Ba2PaAmO6 (R-3m) by r2SCAN meta-GGA => valence-band separation Ev1 − Ev2 within the VBM spin channel 0.00 eV
Mo1 O6 Te1 (R-3) by r2SCAN meta-GGA => Pugh ratio (K/G) 0.75, speed of sound (longitudinal) 6.28 km/s, S-wave velocity VS 4.35 km/s, average speed of sound 4.73 km/s, θD 614 K, κ_min 1.6 W/m·K
Al2 Dy1 Si2 (P-3m1) by r2SCAN meta-GGA => atomic volume 20 A^3/atom [lab value: volume 19.93 Å³/atom (diffraction)]
Ga4 Y3 Zn2 (C2/m) by r2SCAN meta-GGA => mean Bader atomic volume of yttrium 16.5 Å³, mean Bader atomic volume of zinc 19.5 Å³, mean Bader atomic volume of gallium 23.4 Å³
Ca2CuTeO6 (P21/c) by r2SCAN meta-GGA (remark: elastically unstable) => theoretical density 5.19 g/cm^3
Bi1 In1 S2 (C2/m) by r2SCAN+rVV10 => shear modulus 14.5 GPa, Young's modulus 39.7 GPa, Poisson's ratio σ 0.36, theoretical density 6.05 g/cm^3, bulk modulus of elasticity 45.4 GPa, elastic anisotropy index Aᵁ 13
LiBr·H2O (Cmcm) by r2SCAN meta-GGA => average electron effective mass 0.40 m_e
CH3NH3PoI3 (Pm) by HSE06 hybrid DFT => calculated Eg (with SOC) 0.00 eV